| compound | symmetry | functional | remark | compression modulus [GPa] | observed |
|---|---|---|---|---|---|
| Al₄CuPt | R-3m | PET-OMAD-S (machine-learned potential) | - | 107 | - |
| Bi₂SeS₂ | Pm | PET-OMat-S+D3(BJ) (machine-learned potential) | - | 33 | - |
| Al2PAs | R3m | MACE-MPA-0 (machine-learned potential) | - | 91 | - |
| Mg4SnSiO8 | F-43m | GGA-PBE | - | 143 | - |
| Al2S3 | R-3c | GGA-PBEsol | - | 103 | - |
| SnGeO₄ | Pmmm | r²SCAN | - | 223 | - |
| ZrHf₂S₆ | C2/m | PET-OMat-S+D3(BJ) (machine-learned potential) | - | 42 | - |
| YB₂C₂ | P4/mbm | GGA-PBEsol | - | 186 | bulk modulus = 116 GPa (polycrystal) |
| Sn₃SSe₅ | R3 | PET-OMat-S+D3(BJ) (machine-learned potential) | - | 38 | - |
| InSc₂Y₂N₅ | C2/m | PET-MAD-S 1.6+D3(BJ) (machine-learned potential) | - | 167 | - |
| Al₄GaIn₃O₁₂ | R3 | MACE-MPA-0 (machine-learned potential) | - | 179 | - |
| Al₄SbAs₃ | P-43m | r²SCAN | - | 70 | - |
| V4ON3 | Pm-3m | PET-MAD-S 1.6 (machine-learned potential) | - | 284 | - |
| HgCd₃Se₄ | P-43m | PET-OMat-S (machine-learned potential) | - | 44 | - |
| LaY | P-6m2 | SevenNet-l3i5 (machine-learned potential) | - | 32 | - |
| TeSe₈ | P1 | SevenNet-l3i5+D3(BJ) (machine-learned potential) | doubtful: it relaxed to a cell whose proportions differ from the given one's by over 8% | 30 | - |
| WNbSi₄ | C2/m | PET-OMAD-S (machine-learned potential) | - | 185 | - |
| Pb₆Sn₂Se₅S₃ | Pm | PET-OMat-S (machine-learned potential) | - | 38 | - |
| LiNaGeTeO₆ | R3 | GGA-PBEsol | - | 51 | - |
| Sn3PbSeS3 | P4/mmm | r²SCAN | - | 58 | - |
| MgZnAl4O8 | F-43m | rigid-ion Morse (force field) | - | 219 | - |
| Al₆Co₂RhRu₃ | P2/m | MACE-MPA-0 (machine-learned potential) | - | 188 | - |
| Al₈Cd₂PtNi | P2/m | PET-OMat-S (machine-learned potential) | - | 80 | - |
| Mg3ZnSn2O8 | R-3m | GGA-PBE | - | 142 | - |
| In5PAs4 | Cm | GFN1-xTB (tight binding) | - | 55 | - |
| Bi₄PO₄Cl | C2/m | GGA-PBE | - | 47 | - |
| Sc3InO6 | Pc | MACE-MPA-0 (machine-learned potential) | - | 165 | - |
| GaIn₂Sc₃N₆ | R3 | GGA-PBE | - | 134 | - |
| Ge₃Sn₃P₈ | P-6 | PET-MAD-S 1.6 (machine-learned potential) | - | 38 | - |
| Li₈SiGeO₈ | Amm2 | rigid-ion Morse (force field) | - | 115 | - |
| Al₃GaInB₃N₈ | Pm | PET-OMAD-S (machine-learned potential) | - | 224 | - |
| NbTaYLaO₈ | C2 | MACE-MPA-0+D3(BJ) (machine-learned potential) | - | 139 | - |